| formula | space group | system | measured | functional | remark | result |
|---|---|---|---|---|---|---|
| SnF2 | Fm-3m | (111) surface, 16.7 Å film | - | HSE06@PBE | - | ionization energy 6.38 eV |
| (001)-oriented NiNbO4 surface | #13 | 9.9 Å thick layer | - | r2SCAN | - | ionization energy 7.56 eV |
| (100)-oriented tetragonal zirconium oxysulfide surface | - | 9.0 Å thick layer | - | PBEsol | - | ionization energy 5.91 eV |
| Bi4Sb2Te9 | #8 | - | - | r2SCAN+D4 | - | hole effective mass (harmonic mean over directions) 0.051 mₑ |
| Pb2SSe | #166 | neutral missing Se atom, 28-atom supercell | undoped PbS0.5Se0.5 (alloy, Fm-3m): band gap 0.33 eV (300 K) | HSE03 | - | theoretical largest gap near EF 0.538 eV; theoretical occupied-unoccupied gap 0.538 eV |
| TiMoAl10 | P312 | neutral Al vacancy (site 3 of 5), 36-atom cell | - | PBE | - | mean radial shift ⟨Δr⟩ of the defect's first neighbours (negative if inward) -0.016 Å; largest displacement magnitude among host-lattice atoms 0.129 Å |
| (10-10)-oriented wurtzite gallium arsenide surface | - | 13.7 Å thick layer | bulk GaAs (F-43m): band gap 1.4 eV (300 K) | r2SCAN | - | theoretical minimum vertical band gap 1.224 eV |
| cupric oxide | #131 | substitutional N impurity at the O site, N doping level: 25% | - | r2SCAN | - | lattice parameter along the a axis 2.891 Å; c lattice constant 5.096 Å; average distance from the dopant site to its 4 nearest neighbors 1.897 Å; relative change in volume per atom -1.360 % |
| Sn2Ge3 | #8 | substitutional Al impurity at the Ge site (site 6 of 6), on 1 of 18 sublattice sites | - | PBEsol | - | lattice parameter along the a axis 14.15 Å; unit-cell parameter b 4.250 Å; c lattice constant 10.46 Å; average distance from the dopant site to its 4 nearest neighbors 2.558 Å; relative change in volume per atom 0.095 % |
| (111)-oriented gold surface | #225 | 14.2 Å thick layer | - | LDA | - | density of states N(E) averaged over approximately EF ± 0.2 eV 0.298 states/eV per atom |
| akimotoite (magnesium metasilicate) | #148 | (11-20) facet, 9.4 Å thick layer | - | r2SCAN | doubtful: it includes the strain energy of another functional's geometry | surface energy per unit area 1.56 J/m2 |
| Pt2Pd2Se4Te3S | - | sheet | - | r2SCAN | - | hole effective mass (harmonic mean over directions) 2.304 mₑ; enthalpy of mixing from the two-dimensional end members PtPdSe2S2 and PtPdSe2Te2 of the same structure type 5.411 meV atom⁻¹ |
| PbSnO2 | #129 | sheet, 4 monolayers | - | PBE+D3 | - | ionization energy 3.43 eV |
| NiSnBr6 | R3 | - | - | PBEsol | doubtful | hole effective mass (harmonic mean over directions) 2.583 mₑ |
| Hf3TiMo2N6 | #189 | - | - | PBE | - | density of states N(E) averaged over approximately EF ± 0.4 eV 0.392 states/eV per atom |
| WMoAl10 | #149 | - | - | LDA | - | density of states N(E) averaged over approximately EF ± 0.4 eV 0.187 states/eV per atom |
| Sc2InN3 | - | (001) film, ~10 Å thick ({110} of the parent cubic lattice), outermost Sc replaced by Al | - | PBEsol | - | EA 4.82 eV |
| SrZrN2 | #166 | neutral missing Sr atom, 28-atom supercell | - | revPBE | doubtful: the moment doesn't fit the electron count, so bands are partly filled on this k-mesh | total magnetization of the cell 1.474 Bohr magnetons; maximum atom-resolved spin moment 0.125 Bohr magnetons |
| (11-20)-oriented SnSi4C3Ge2 surface | #156 | 3.5 Å thick layer | - | PBEsol | - | EA 4.16 eV |
| (100)-oriented LiBeAs surface | #129 | 3.7 Å thick layer | - | SCAN | doubtful: it includes the strain energy of another functional's geometry | surface energy per unit area 0.62 J/m2 |
| (10-10)-oriented w-boron nitride surface | #186 | 4.4 Å thick layer | - | PET-OMat-S (machine-learned potential) | - | surface energy per unit area -0.38 J/m2 |
| Cu2AlGaSe4 | #82 | substitutional Sb impurity at the Se site, on 1 of 16 sublattice sites | - | PBE | - | substitution energy 1.71 eV |
| (001)-oriented FeTi2S4 surface | #12 | 10.0 Å thick layer | - | LDA | doubtful | average nearest-neighbor distance 2.251 Å; height difference between the highest and lowest nuclei in the film 9.453 Å; shortest nearest-neighbor distance 2.205 Å |
| Ru3Cu | P-6m2 | Ag substituting for Cu, 11.1% Ag | - | PBE | - | lattice parameter along the a axis 2.707 Å; c lattice constant 8.621 Å; average distance from the dopant site to its 12 nearest neighbors 2.746 Å; relative change in volume per atom 1.009 % |
| Cd2Zn2S3Se | #6 | - | - | PET-OMat-S (machine-learned potential) | - | Voigt–Reuss–Hill shear modulus 22.97 GPa; modulus of elasticity (Hill average) 60.66 GPa; Hill-averaged Poisson ratio 0.320 |
| (010)-oriented TaNbAsP surface | #44 | 3.4 Å thick layer | - | PBEsol | - | surface energy per unit area 2.12 J/m2 |
| (10-10)-oriented 2H-aluminum nitride surface | - | 10.8 Å thick layer | - | PET-OMAD-S (machine-learned potential) | - | surface energy per unit area 2.25 J/m2 |
| In2SeS | P-3m1 | - | - | PBE+D3 | - | theoretical VBM–CBM gap 0.58 eV |
| Ta2AsPO10 | #5 | - | - | PBE | - | mixing enthalpy with respect to C2/c TaPO5 and C2/c TaAsO5 4.750 meV atom⁻¹ |
| CoCuAl | #216 | - | - | WC | - | density of states N(E) averaged over approximately EF ± 0.4 eV 1.095 states/eV per atom; maximum atom-resolved spin moment 0.001 Bohr magnetons |
| 3C-silicon carbide | - | - | band gap 2.3 eV (3C, indirect) | HSE06@PBE | - | theoretical largest gap near EF 2.257 eV; theoretical occupied-unoccupied gap 2.257 eV |
| calcium fluoride | #225 | - | a = 5.45 Å, density 3.18 g/cm³ (natural) | r2SCAN | - | lattice parameter along the a axis 5.439 Å; mass density 3.223 g/cm³; average nearest-neighbor distance 2.355 Å; average distance between Ca and its 8 nearest neighbours 2.355 Å |